WZn3 (Pm-3m) by r²SCAN => volume 14 Å³/atom
In3MgPt2 (R3m) by PET-OMat-S (machine-learned potential) => volume 22 Å³/atom
CuAu-I AlAs2Ga by LAK => volume 24 Å³/atom
Ge3Si (P-4m2), ε_[001] = +1%, uniaxial by r²SCAN => volume 22 Å³/atom
Rh (rhodium) by PW91 => volume 14 Å³/atom; vs measured: volume = 13.75 Å³/atom (diffraction)
ThO2 (Fm-3m), -2% biaxial strain in the (001) plane by SevenNet-l3i5 (machine-learned potential) => volume 14 Å³/atom; vs measured: unstrained ThO2 (Fm-3m): volume = 14.63 Å³/atom (diffraction)
Mn4O5 (Cmcm) by MACE-MPA-0 (machine-learned potential) (remark: not the ground state) => volume 11 Å³/atom
Cd5S2Te8Zn5 (Cm), (100) in-plane biaxial strain of -1% by GGA-PBEsol => volume 29 Å³/atom